HSE06+D3 run on Al4S4TeSe in Cm finished: theoretical smallest direct gap = 1.991 eV
PBEsol run on Au4Ag5 in I4/mmm finished: energy of formation = -0.05 eV/atom
HSE06 run on GaAl7P2As6 in Pm finished: theoretical smallest direct gap = 2.106 eV, hole mass (harmonic mean over directions) = 0.268 m_e
PBEsol run on Pd3Fe8Mn in Pmmm, orthorhombic finished: longitudinal speed of sound in a polycrystal = 5.544 km/s, transverse speed of sound in a polycrystal = 2.720 km/s, elastic Debye temperature = 391.7 K
PBEsol run on thortveitite-type Sc2Ge2O7, at p = 6 GPa finished: onset of strong absorption (10 per μm) = 4.990 eV, reflectance at 589 nm = 11.62 %, refractive index at 589 nm = 2.034, extinction coefficient at 589 nm = 0.000, refractive index at 193 nm = 2.550, extinction coefficient at 193 nm = 1.023; vs measured: Sc2Ge2O7 (C2/m) at ambient pressure: refractive index = 1.847
PBEsol run on Ti3Sn in Pm-3m, +1.6% biaxial strain in the (001) plane finished: volume = 17.4 Å³/atom
r2SCAN run on AuCu3-type Sn3Gd (remark: not the ground state) finished: volume = 26.0 Å³/atom; vs measured: volume = 25.46 Å³/atom (diffraction)
r2SCAN+D3(BJ) run on C8H6N2O2Te4 in P-1, -1% biaxial strain in the (010) plane finished: density of states within about 0.4 eV of the Fermi level = 0.086 states/eV per atom
PBEsol run on Bi2SnAgTe4 in P2/m, monoclinic, at p = 4 GPa finished: volume = 27.9 Å³/atom
rSCAN run on Hf4IrRh3As4 in P-43m (remark: doubtful: it includes the strain energy of another functional's geometry) finished: energy of formation = -1.05 eV/atom
LDA run on Pd6PtCr in P4/mmm, tetragonal finished: net moment = 0.27 μB/atom
r2SCAN run on NbHfCGe in P-3m1, trigonal, biaxially strained by +1.2% in the (11-20) plane finished: volume = 15.3 Å³/atom
r2SCAN run on ZnNa2SiSe4 in I-4, tetragonal, at p = 4 GPa finished: mean electron mass = 0.24 m_e
SevenNet-l3i5 (machine-learned potential) run on Zr4N3O in Cmmm finished: lowest optical phonon at the zone centre (negative if imaginary) = 127.4 cm⁻¹
HISS run on PdMo3 in Pm-3n, cubic (remark: without LO-TO splitting) finished: top optical phonon = 226 cm-1
r2SCAN run on SnMg6SSe6 in R3m, rhombohedral finished: hole mass (harmonic mean over directions) = 0.945 m_e, shear modulus (Hill average) = 42.00 GPa, Young's modulus (Hill average) = 103.8 GPa, elastic constant C11 = 117.2 GPa, elastic constant C12 = 38.16 GPa
HSE06 run on Ag2TlRbTe2 in P-3m1, trigonal, P-3m1-ordered, unlike-pair fraction 62% finished: volume = 33.1 Å³/atom
rev-vdW-DF2 run on Sn2HfSe6 in C2/m, monoclinic (remark: doubtful) finished: density of states within about 0.2 eV of the Fermi level = 0.158 states/eV per atom
r2SCAN+rVV10 run on Sc4GaC2Pb in P-6m2, hexagonal finished: density of states within about 0.2 eV of the Fermi level = 0.200 states/eV per atom
HSE06 run on ZrTeSe in P1, triclinic, P1-ordered, unlike-pair fraction 58% (remark: doubtful: it includes the strain energy of another functional's geometry) finished: energy of formation = -1.18 eV/atom
r2SCAN run on Sn2Au5Cu5 in P2, monoclinic, at p = 10 GPa finished: lattice constant a = 5.307 Å, lattice constant b = 4.603 Å, lattice constant c = 7.324 Å, density = 14.33 g/cm³, mean distance to the nearest neighbour = 2.658 Å, shortest distance from Sn to its first shell of neighbours = 2.650 Å
PET-OMat-S (machine-learned potential) run on Ti8V3CrIr4 in Pm-3m finished: volume = 14.9 Å³/atom
HSE06+D3 run on Al2Mg2Se5 in P-3m1, trigonal, at p = 2 GPa finished: volume = 22.0 Å³/atom
PBEsol run on Sn4AgAuPd2 in P-3m1, trigonal, uniaxial strain ε = +0.5% along [0001] finished: density of states within about 0.2 eV of the Fermi level = 0.369 states/eV per atom, energy relative to the unstrained cell = 0.070 meV/atom, uniaxial stress, positive in tension = 0.420 GPa
r2SCAN run on Ag3C in P6322, hexagonal, in the unit cell of Pd3C finished: mean distance to the nearest neighbour = 2.104 Å, mean distance from the Ag site to its 2 nearest neighbours = 2.104 Å
rev-vdW-DF2 run on ordered Ga0.5Sc0.5N in P-3m1, trigonal finished: volume = 12.3 Å³/atom
rMS-RPBEl run on InAl3As2Bi2 in P3m1, trigonal finished: volume = 29.2 Å³/atom
MS0 run on TlScTe2O8 in P-3m1, trigonal (remark: doubtful) finished: mean electron mass = 0.93 m_e
mBEEF run on AlVF5 in Immm, orthorhombic finished: largest spin moment on one atom = 2.745 μB
r2SCAN run on Al2Sc6O in Fm-3m, cubic finished: density of states within about 0.2 eV of the Fermi level = 1.022 states/eV per atom, shear modulus (Hill average) = 50.56 GPa, Young's modulus (Hill average) = 126.3 GPa, elastic constant C11 = 127.9 GPa, elastic constant C12 = 61.81 GPa, elastic constant C44 = 67.25 GPa
PET-OMat-S (machine-learned potential) run on BaPbSn2O6 in Amm2, +0.5% biaxial strain in the (001) plane finished: volume = 14.6 Å³/atom
GAM run on FeRh2Al in P4/mmm, spins parallel finished: theoretical band gap = 0.00 eV